DFT results

[HSE] BiAl2SbO8 [Cmmm, orthorhombic]: volume = 10.6 Å³/atom
[GGA-PBEsol] ordered Sc0.6Al0.4N [Immm, orthorhombic]: enthalpy of formation = -1.74 eV per atom
[r²SCAN] body-centered cubic sodium, -2.25% (111) biaxial strain (remark: doubtful: the k-mesh, or the interpolation on it, may be too coarse): mass per unit volume = 1.042 g cm⁻³, longest center-to-vertex distance in the Na coordination polyhedron = 3.720 Å, strain along the (111) plane normal = 1.656 %; vs measured: unstrained Na (β, bcc, Im-3m): density 0.97 g/cm³ (293 K)
[r²SCAN] Y2S3 [C2/c]: volume = 25.9 Å³/atom; vs measured: Y2S3 (P21/m): volume 23.57 Å³/atom (293 K, diffraction)
[r²SCAN] Ge3Si4 [R3m]: theoretical direct gap E_g,dir = 1.172 eV
[r²SCAN] TiVC [P21/m]: density of states within about 0.2 eV of the Fermi energy = 0.732 states/eV per atom, intraband plasma frequency ω_p (isotropic average) = 3.379 eV, (ρλ)_avg over directions = 12.16 10⁻¹⁶ Ω m²
[AM05] barium aluminate [Ama2, orthorhombic], -1% (001) biaxial strain: volume = 14.8 Å³/atom; vs measured: unstrained BaAl2O4 (P6322): volume 14.88 Å³/atom (diffraction)
[HSEsol] CdHgBe5S7 [R3m]: theoretical bandgap = 2.19 eV
[HISS] Ga4Co3Mn [P4/mmm, tetragonal], ε_[001] = +2%, uniaxial: density of states within about 0.2 eV of the Fermi energy = 0.180 states/eV per atom, electron spin polarization in an energy window around E_F = 1.51 %, largest local spin magnetic moment μ_spin = 4.380 μ_B, strain energy = 5.799 meV per atom, uniaxial stress σ (positive in tension) = 0.459 GPa
[GGA-PBEsol] In3Fe [P4_2/mnm, tetragonal]: VRH shear modulus G = 50.54 GPa, modulus of elasticity (Hill average) = 127.3 GPa, elastic modulus C11 = 151.7 GPa, elastic modulus C12 = 59.16 GPa, elastic modulus C13 = 64.90 GPa
[rVV10] SrO4Cl2 [Ccce, orthorhombic]: volume = 16.0 Å³/atom; vs measured: volume 16.28 Å³/atom (293 K, diffraction)
[GGA-PBEsol] AgCa [Cmcm, orthorhombic] (remark: without LO-TO splitting): top zone-centre optical mode = 180 cm-1
[HSE] Ti2BiKO6 [Pmm2, orthorhombic]: volume = 13.5 Å³/atom
[EV93] Al2Ge2O7 [C2/m]: ε_∞ (isotropic average) = 3.213, directionally averaged long-wavelength refractive index = 1.792
[LDA] K2TeBr4 [I4/mmm, tetragonal]: bulk elastic modulus = 16 GPa
[BEEF-vdW] CoV3Ta2 [R-3m, rhombohedral]: volume = 14.5 Å³/atom
[r2SCAN+SOC] Hf4ZrCu [P4/mmm]: enthalpy of formation = -0.04 eV per atom
[GGA-PBEsol] Ni2ZnCa2 [Immm, orthorhombic], -0.8% (100) biaxial strain: wavenumber of the lowest-lying optical phonon at the Brillouin zone centre (negative if imaginary) = 124.6 cm-1
[GGA-PBEsol] RhAg2CsF6 [R-3, rhombohedral], ε_[11-20] = +1.6%, uniaxial: static dielectric constant = 7.1
[GGA-PBEsol] Zn2STe [P3m1]: wavenumber of the lowest-lying optical phonon at the Brillouin zone centre (negative if imaginary) = 28.68 cm-1
[BEEF-vdW] SiGe3Te4I4 [P1]: enthalpy of formation = -0.25 eV per atom
[LDA] B1 lead sulfide, sheared by +4.5% between the [110] and [001] axes: wavenumber of the lowest-lying optical phonon at the Brillouin zone centre (negative if imaginary) = 63.61 cm-1
[r²SCAN] Rh3Ti [Pm-3m, cubic], ε_[111] = -3%, uniaxial: volume = 13.7 Å³/atom; vs measured: unstrained Rh3Ti (Pm-3m): volume 13.96 Å³/atom (diffraction)
[r2SCAN+D3(BJ)] ScSeF [C2/m, monoclinic] (remark: doubtful): electron effective mass m* = 1.00 m0
[PET-MAD-S 1.6 (machine-learned potential)] Cu3AsSe3S [R3m, rhombohedral], at a pressure of 2 GPa (remark: without LO-TO splitting): top zone-centre optical mode = 308 cm-1
[GGA-PBEsol] Pb2Y5O12 [C2/m, monoclinic], with the lattice vectors of Y5Ge2O12: density of states within about 0.4 eV of the Fermi energy = 0.725 states/eV per atom
[rVV10] SnGeIn2S5 [R3m, rhombohedral]: volume = 23.7 Å³/atom
[rMS-RPBEl] Sc3N2 [C2/m]: density of states within about 0.4 eV of the Fermi energy = 0.371 states/eV per atom
[WC] Al2InAs3 [Imm2, orthorhombic]: theoretical bandgap = 0.98 eV
[GGA-PBEsol] MnCoAl [P4/nmm]: density of states within about 0.2 eV of the Fermi energy = 0.838 states/eV per atom, electron spin polarization in an energy window around E_F = -31.72 %, largest local spin magnetic moment μ_spin = 1.396 μ_B
[HSE] WTa3 [Fm-3m, cubic], with the lattice vectors of V3W: wavenumber of the lowest-lying optical phonon at the Brillouin zone centre (negative if imaginary) = 223.0 cm-1
[SevenNet-0 (machine-learned potential)] AlMg3Ba2 [R-3m, rhombohedral]: wavenumber of the lowest-lying optical phonon at the Brillouin zone centre (negative if imaginary) = 68.42 cm-1